First-principles data

DFT (PBEsol) run on Pb7S5SeTe (R3m) finished: formation energy = -0.52 eV/atom
r2SCAN meta-GGA run on Ti6Sn2O (P-3m1) (remark: doubtful) finished: resistivity from phonons at 300 K (in the basal plane) = 219.0 μΩ cm, resistivity from phonons at 300 K (along c) = 87.60 μΩ cm, electron-phonon coupling constant λ = 0.815, electrons' mean free path at 300 K = 1.411 nm
AM05+SOC run on tetragonal Ru-Al compound RuAl2 (I4/mmm, no. 139) finished: lowest optical phonon at the zone centre (negative if imaginary) = 256.0 cm⁻¹
r2SCAN+D3(BJ) run on monoclinic Bi2P2Te4I3Br (Cm, no. 8) finished: density = 5.839 g/cm³, mean distance to the nearest neighbour = 2.807 Å, lattice constant a = 13.64 Å, lattice constant b = 8.210 Å, lattice constant c = 9.855 Å, β of the conventional cell = 131.6 °
PET-OMat-S+D3(BJ) (machine-learned potential) run on BaSr2ZnSi2O8 (P-3m1) finished: volume = 13.3 Å³/atom
r2SCAN meta-GGA run on cubic Co-Au compound Co7Au (Fm-3m, no. 225) finished: lowest optical phonon at the zone centre (negative if imaginary) = 91.36 cm⁻¹
r2SCAN meta-GGA run on ilmenite-type CaSnO3, (0001) in-plane biaxial strain of -2% finished: lowest optical phonon at the zone centre (negative if imaginary) = 158.8 cm⁻¹, mean electronic relative permittivity = 3.534, long-wavelength refractive index (mean over directions) = 1.880, birefringence (extraordinary less ordinary index) = -0.058
HSE06 hybrid DFT run on Ga3AlP3Sb (R3m) finished: electron effective mass = 0.20 m_e
PET-MAD-S 1.6 (machine-learned potential) run on monoclinic Au-Sn compound AuSn (P2/m, no. 10) finished: volume = 21.6 Å³/atom [experiment: AuSn (P63/mmc): volume = 22.35 Å³/atom (diffraction)]
DFT-LDA run on BaMg2SbBi (P3m1) finished: electron effective mass = 0.30 m_e
rMS-RPBEl run on NbPtSi (P4/nmm) finished: density of states within about 0.2 eV of the Fermi level = 0.466 states/eV per atom
HSE06 hybrid DFT run on Ag2O3 (Fdd2), -3% biaxial strain in the (100) plane, other dimensions held finished: lowest optical phonon at the zone centre (negative if imaginary) = 117.7 cm⁻¹
r2SCAN meta-GGA run on monoclinic rhodium copper telluride RhCuTe4 (P2/m, no. 10), uniaxially strained by +0.8% along [100] finished: lowest optical phonon at the zone centre (negative if imaginary) = 58.85 cm⁻¹
HSE12s run on SrCaZn4Bi4 (C2/m) finished: theoretical band gap = 0.00 eV
DFT (PBEsol) run on orthorhombic Ti-Mo-Au-Al compound TiMoAuAl (Pmmm, no. 47) (remark: without LO-TO splitting) finished: highest zone-center phonon = 313 cm-1
DFT (PBEsol) run on tetragonal Zn2GeTe4 (I-4, no. 82) finished: bulk modulus = 37 GPa